{"compound": "ordered Ga0.5Al0.5P", "space_group": "R3m, no. 160", "method": "DFT (PBEsol)", "unit-cell parameter a [Å]": 3.858, "c lattice constant [Å]": 18.90, "ρ [g/cm^3]": 3.245, "average nearest-neighbour interatomic distance [Å]": 2.361}
{"compound": "MnFeCo2", "space_group": "Imm2, no. 44", "system": "(001) in-plane biaxial strain of -1.2%", "method": "DFT (PBEsol)", "unit-cell parameter a [Å]": 2.758, "b-axis length [Å]": 3.911, "c lattice constant [Å]": 8.064, "ρ [g/cm^3]": 8.732, "average nearest-neighbour interatomic distance [Å]": 2.393, "shortest Fe–X distance (X in the first shell) [Å]": 2.393}
{"compound": "Ba3HfTi2O9", "space_group": "Amm2, no. 38", "system": "+2.4% uniaxial strain parallel to [001]", "method": "DFT (r2SCAN)", "unit-cell parameter a [Å]": 11.96, "b-axis length [Å]": 5.797, "c lattice constant [Å]": 5.970, "ρ [g/cm^3]": 6.660, "average nearest-neighbour interatomic distance [Å]": 2.106, "shortest Ti–X distance (X in the first shell) [Å]": 1.844}
{"compound": "MgSnGe2Sb4", "space_group": "Cm, no. 8", "system": "+1.5% uniaxial strain parallel to [010]", "method": "DFT (r2SCAN)", "unit-cell parameter a [Å]": 11.48, "b-axis length [Å]": 6.329, "c lattice constant [Å]": 8.159, "ρ [g/cm^3]": 5.996, "average nearest-neighbour interatomic distance [Å]": 2.851, "shortest Mg–X distance (X in the first shell) [Å]": 2.925}
{"compound": "Hf5NbN6", "space_group": "P-3m1, no. 164", "system": "(0001) in-plane biaxial strain of -0.5%", "method": "DFT (r2SCAN)", "unit-cell parameter a [Å]": 3.165, "c lattice constant [Å]": 15.63, "ρ [g/cm^3]": 13.09, "average nearest-neighbour interatomic distance [Å]": 2.233, "shortest N–X distance (X in the first shell) [Å]": 2.197, "maximum first-shell bond length around nitrogen [Å]": 2.261}
{"compound": "ordered Mg0.2Cd0.2Zn0.6O", "space_group": "R3m, no. 160", "system": "(10-10) in-plane biaxial strain of +3%", "method": "DFT (PBE)", "unit-cell parameter a [Å]": 3.272, "c lattice constant [Å]": 42.59, "ρ [g/cm^3]": 5.062, "average nearest-neighbour interatomic distance [Å]": 2.035, "shortest Cd–X distance (X in the first shell) [Å]": 2.197, "maximum first-shell bond length around cadmium [Å]": 2.270}
{"compound": "WMo3N4", "space_group": "P2/m", "system": "-1.2% biaxial strain in the (010) plane", "method": "DFT (r2SCAN)", "unit-cell parameter a [Å]": 4.866, "b-axis length [Å]": 2.874, "c lattice constant [Å]": 5.628, "ρ [g/cm^3]": 11.13, "average nearest-neighbour interatomic distance [Å]": 2.153, "shortest Mo–X distance (X in the first shell) [Å]": 2.151}
{"compound": "Ti3C2Ge MAX phase", "method": "DFT (r2SCAN)", "unit-cell parameter a [Å]": 3.089, "c lattice constant [Å]": 17.82, "ρ [g/cm^3]": 5.418, "average nearest-neighbour interatomic distance [Å]": 2.215, "shortest Ge–X distance (X in the first shell) [Å]": 2.747, "maximum first-shell bond length around germanium [Å]": 3.089, "measured": "a = 3.09, c = 17.76 Å, density 5.55 g/cm³"}
{"compound": "SrFeO2", "space_group": "P4/mmm, no. 123", "method": "DFT (PBEsol)", "unit-cell parameter a [Å]": 3.850, "c lattice constant [Å]": 3.475, "ρ [g/cm^3]": 5.656, "average nearest-neighbour interatomic distance [Å]": 2.092, "measured": "a = 3.991, c = 3.475 Å (295 K, synchrotron powder X-ray diffraction)"}
{"compound": "SnSi6C7", "space_group": "R3m, no. 160", "method": "DFT (PBE)", "unit-cell parameter a [Å]": 3.165, "c lattice constant [Å]": 54.62, "ρ [g/cm^3]": 3.902, "average nearest-neighbour interatomic distance [Å]": 1.906, "shortest Sn–X distance (X in the first shell) [Å]": 2.057, "maximum first-shell bond length around tin [Å]": 2.213}
{"compound": "ordered CuCl0.75Br0.25", "space_group": "P3m1, no. 156", "system": "+2.4% uniaxial strain parallel to [1-100]", "method": "DFT (PBEsol)", "unit-cell parameter a [Å]": 3.825, "c lattice constant [Å]": 12.45, "ρ [g/cm^3]": 4.727, "average nearest-neighbour interatomic distance [Å]": 2.298, "shortest Cu–X distance (X in the first shell) [Å]": 2.250, "maximum first-shell bond length around copper [Å]": 2.419}
{"compound": "CoPt2Ni2Si4", "space_group": "P3m1", "system": "-0.5% uniaxial strain along [0001]", "method": "DFT (PBE)", "unit-cell parameter a [Å]": 3.945, "c lattice constant [Å]": 9.575, "ρ [g/cm^3]": 8.737, "average nearest-neighbour interatomic distance [Å]": 2.309, "shortest Si–X distance (X in the first shell) [Å]": 2.200, "maximum first-shell bond length around silicon [Å]": 2.665}